DFT results

Formula  Symmetry  System  Method  V/N [Å^3/atom]  measured
Zn3SeTe2  I-4m2  -  PET-MAD-S 1.6 (machine-learned potential)  26.5  -
Chevrel-phase Mo$_{3}$S$_{4}$  -  uniaxial strain ε = -2.25% along [1-100]  BEEF-vdW  19.4  unstrained Mo3S4 (R-3): volume 18.99 Å³/atom (diffraction)
Cr2TaNbC4  Cmmm  -  r2SCAN meta-GGA  10.4  -
CsHI2  I4/mcm  -0.5% uniaxial strain along [100]  HSE06 hybrid DFT  44.0  -
Mg$_{2}$TiO$_{4}$  I4/mmm  -  DFT (PBEsol)  11.0  -
Heusler MnCo2Sb  Fm-3m  -  OFR2  13.1  -
BaMoS4  I41/a  +1.6% biaxial strain in the (001) plane  r2SCAN meta-GGA  29.0  -
TbPtC2  Amm2  -1% uniaxial strain along [100]  PET-OMat-S (machine-learned potential)  13.8  -
AgSn  Pm-3m  -  PET-MAD-S 1.6 (machine-learned potential)  22.0  -
C$_{6}$H$_{4}$ClNO$_{2}$  P1  under 4 GPa  DFT-LDA  8.6  C6H4ClNO2 (P1) at ambient pressure: volume 11.08 Å³/atom (90 K, diffraction)
Pd$_{5}$AuGe$_{3}$  P6$_{3}$/mcm  under 2.5 GPa  r2SCAN meta-GGA  15.2  -
Sc$_{2}$CrNi$_{9}$  P4/mmm  uniaxial strain ε = +1% along [001]  BEEF-vdW  12.4  -
Cd$_{5}$Be$_{3}$S$_{7}$Te  Cm  -  MACE-MPA-0 (machine-learned potential)  22.1  -
La$_{4}$AlSbSe$_{2}$  P2/m  -  SevenNet-l3i5 (machine-learned potential)  31.6  -
Mg2PdO3  Immm  -  r2SCAN meta-GGA  10.1  -
Ti$_{2}$MoRh  P4/mmm  33% unlike-species pairs, P4/mmm ordering  DFT (PBEsol)  14.8  -
Mg$_{5}$NiIn  P4/mmm  (001)-plane biaxial strain: -0.75%  PET-OMat-S (machine-learned potential)  20.6  -
DyRu2BP  Cmcm, #63  -  DFT (PBEsol)  14.6  -
GeHf$_{4}$C$_{4}$Sn  I-4  -  r2SCAN meta-GGA  17.7  -
ScSi$_{2}$  Cmcm  -  r2SCAN meta-GGA  16.9  ScSi2 (P6/mmm): volume 15.02 Å³/atom (diffraction)
C6H9N3S2  P21  at 1.5 GPa  rVV10  10.1  -
ReO$_{3}$  P6/mmm  -  r2SCAN meta-GGA  10.3  ReO3 (Pm-3m): volume 13.02 Å³/atom (diffraction)
HfV$_{3}$O$_{6}$  R-3  (0001)-plane biaxial strain: -1.6%  PET-MAD-S 1.6 (machine-learned potential)  11.8  -
C7H3F2As  P21/m  at 2 GPa  rVV10  11.5  -